DFT results

Compound & Symmetry & System & Functional & Remark & Result & expt. \\
\hline
orthorhombic La$_2$WMoN$_6$ & Pmm2, No. 25 & external pressure of 2.5 GPa & DFT (PBE) & - & length of lattice vector a 3.921 Å; lattice parameter b 7.844 Å; c 4.326 Å; theoretical density 8.008 g/cm³; mean NN distance 2.026 Å; min. Mo–1NN distance 1.776 Å & - \\
Fe2OSe & P4/mmm & - & rVV10 & not the ground state & Poisson's ratio (Hill) 0.257 & - \\
copper (Cu) & - & +1.6% axial strain in the [110] direction & DFT (PBE) & - & volume 12.1 Å^3/atom & unstrained Cu (Fm-3m): volume 11.49 Å³/atom (180 K, diffraction) \\
monoclinic Hf$_2$SnPtS$_8$ & P2/m, No. 10 & -2.4% axial strain in the [100] direction & r2SCAN+rVV10 & - & calculated band gap E$_g$ 0.94 eV & - \\
Nb8CN7 & C2/m & - & optB88-vdW & doubtful: it includes the strain energy of another functional's geometry & E$_f$ -1.42 eV/atom & - \\
In5P4As & I-4 & - & HSE06@PBE & - & calculated band gap E$_g$ 0.88 eV & - \\
marcasite-type ruthenium diphosphide & Pnnm, No. 58 & +3% axial strain in the [100] direction & DFT-LDA & doubtful: the gap is so narrow that the bands may be inverted & electron band mass 0.58 mₑ & - \\
tetragonal YIn$_4$N$_5$ & I4/m, No. 87 & (001) plane strained biaxially by -0.75% & DFT-LDA & - & electron band mass 0.11 mₑ & - \\
rhombohedral cadmium(II) chloride (CdCl$_2$) & R$\bar{3}$m, No. 166 & - & HSE03 & - & calculated band gap E$_g$ 4.58 eV & band gap 6.4 eV (single crystal, near-normal-incidence reflectance) \\
tetragonal ThIr$_2$Si$_2$ & P4/nmm, No. 129 & +3% equibiaxial strain in (001), other strain components zero & DFT (PBEsol) & without LO-TO splitting & highest optical phonon frequency at Γ 405 1/cm & - \\
SrSc2SnO6 & R32 & - & WC & doubtful: it includes the strain energy of another functional's geometry & E$_f$ -2.94 eV/atom & - \\
trigonal gadolinium scandium oxide (GdScO$_3$) & P3m1, No. 156 & - & rSCAN & - & electron band mass 1.05 mₑ & - \\
tetrataenite (NiFe) & - & (001) plane strained biaxially by -0.5% & r2SCAN meta-GGA & - & magnetization M 1.74 μ_B/atom & unstrained Fe0.5Ni0.5 (alloy, Fm-3m): saturation moment per atom 1.56 μB (single crystal, 300 K, disordered, volume magnetization) \\
orthorhombic PbSnO$_2$ & Pma2, No. 28 & - & rev-vdW-DF2 & - & volume 18.8 Å^3/atom & - \\
cubic MgZnGa$_4$O$_8$ & F$\bar{4}$3m, No. 216 & +2.4% equibiaxial strain in (110), other strain components zero & SevenNet-l3i5 (machine-learned potential) & - & E$_{strain}$ 14.21 meV atom⁻¹; mean in-plane stress σ$_∥$ (positive = tensile) 8.359 GPa & - \\
monoclinic Be$_2$ZnCdO$_4$ & Pm, No. 6 & -1.5% uniaxial deformation along [100], cell otherwise fixed & HSE06@PBE & - & calculated lowest direct band-gap energy E$_{dir}$ 3.119 eV & - \\